Computed values

Within DFT-PBE, a free-standing 2D crystal of MoSSe (+1.6% uniaxial strain in its plane, at right angles to a shortest lattice vector, other dimensions held) is found to have a directionally averaged hole effective mass (harmonic mean) of 3.435 m_e, an elastic strain energy of 2.651 meV/atom and a σ2D (uniaxial, tensile positive) of 1.812 N/m.
orthorhombic SiSn (Pmma, orthorhombic) was studied in PBE+SOC (remark: doubtful: it includes the strain energy of another functional's geometry), where its ΔHf equals 0.4 eV per atom.
rhombohedral YAlO3 (R-3c, rhombohedral) (at 2 GPa) was studied in DFT-PBEsol, where its volume per atom equals 10 Å³ per atom. As measured, YAlO3 (P63/mmc) at ambient pressure has a volume of 12.34 Å³/atom (diffraction).
rhombohedral Co2NF (R3m, rhombohedral) was studied in DFT-r2SCAN, where its net magnetization equals 0.6 μ_B/atom.
HfPtSSe3 (P3m1) (+4.5% shear strain between [11-20] and [0001]) was studied in PBE+D3(BJ), where its DOS within ~0.2 eV of EF equals 0.111 states/eV per atom, its elastic strain energy equals 2.504 meV/atom and its shearing stress (τ) equals 0.793 GPa.
monoclinic Zn2GeSiN4 (P2_1, monoclinic) (-2% uniaxial strain along [100]) was studied in DFT-PBE, where its lattice parameter along the a axis equals 5.290 angstrom, its b equals 5.165 angstrom, its lattice constant c equals 6.453 angstrom, its density equals 5.415 g/cm³, its avg. NN distance rNN equals 1.851 angstrom and its shortest Ge nearest-neighbour distance equals 1.857 angstrom.
Within DFT-PBE, rhombohedral La2CoNi (R3m, rhombohedral) is found to have a lattice parameter along the a axis of 4.033 angstrom, a lattice constant c of 22.11 angstrom, a density of 6.327 g/cm³, an avg. NN distance rNN of 2.664 angstrom, a shortest Ni nearest-neighbour distance of 2.328 angstrom and a d_max from Ni to its first coordination shell of 2.328 angstrom.
orthorhombic MoVC2 (Pmma, orthorhombic) (+1.5% biaxial strain in the (010) plane) was studied in DFT-PBEsol, where its DOS within ~0.2 eV of EF equals 0.618 states/eV per atom.